Calculated properties

Compound; Space group; Case; expt.; Method; Result
RbTlP; C2/m, No. 12; -; -; PET-MAD-S 1.6 (machine-learned potential); atomic volume 30.5 Å^3/atom
C₃H₆N₈; P1̄, No. 2; at 2 GPa; C3H6N8 (P-1) at ambient pressure: volume = 8.57 Å³/atom (150 K, diffraction); r²SCAN+D3(BJ)-ATM; atomic volume 7.8 Å^3/atom
Zr2WSi2; P4/mbm; +1.6% biaxial strain in the (001) plane; -; DFT-r2SCAN; "near-Fermi-level density of states (DOS, window half-width ≈ 0.2 eV) 0.303 states/eV per atom; ΔE vs. the undeformed cell 9.438 meV atom⁻¹; average in-plane normal stress (+ tensile, − compressive) 5.396 GPa"
Mg₃LiHg₂; P4/mmm, No. 123; -; -; PBEsol+D3(BJ); near-Fermi-level density of states (DOS, window half-width ≈ 0.2 eV) 0.263 states/eV per atom